Simulation summary

Within DFT-r2SCAN, YAG (yttrium aluminium garnet) is found to have a volume per atom of 10.8 Å3/atom. Measurements on Y3Al5O12 (Ia-3d) find a volume of 10.83 Å³/atom (diffraction).
Within DFT-r2SCAN, Cu2 Mg1 (P63/mmc, no. 194) is found to have a volume per atom of 14.0 Å3/atom. In experiments on Cu2 Mg1 (Fd-3m), the volume is 14.42 Å³/atom (diffraction).
Within DFT-r2SCAN, a chemically disordered alloy of ZrSiSSe (50% Se) (P4/nmm, no. 129) is found to have a volume per atom of 17.9 Å3/atom.
A chemically disordered alloy of Cr0.25Mo0.75 (Im-3m, no. 229) was studied in DFT-r2SCAN, where its volume per atom equals 15.0 Å3/atom.
La2 O10 Ti3 V1 (I-4m2, no. 119) was studied in DFT-r2SCAN, where its volume per atom equals 11.6 Å3/atom.
Within DFT-r2SCAN, a chemically disordered alloy of Ag0.492Pt0.508 (Fm-3m, no. 225) is found to have a volume per atom of 16.1 Å3/atom.
A chemically disordered alloy of CuW0.375Mo0.625O4 (P-1, no. 2) was studied in DFT-r2SCAN, where its volume per atom equals 11.1 Å3/atom.
A random alloy of LuScSi2O7 (C2/m) was studied in DFT-r2SCAN, where its volume per atom equals 12.0 Å3/atom.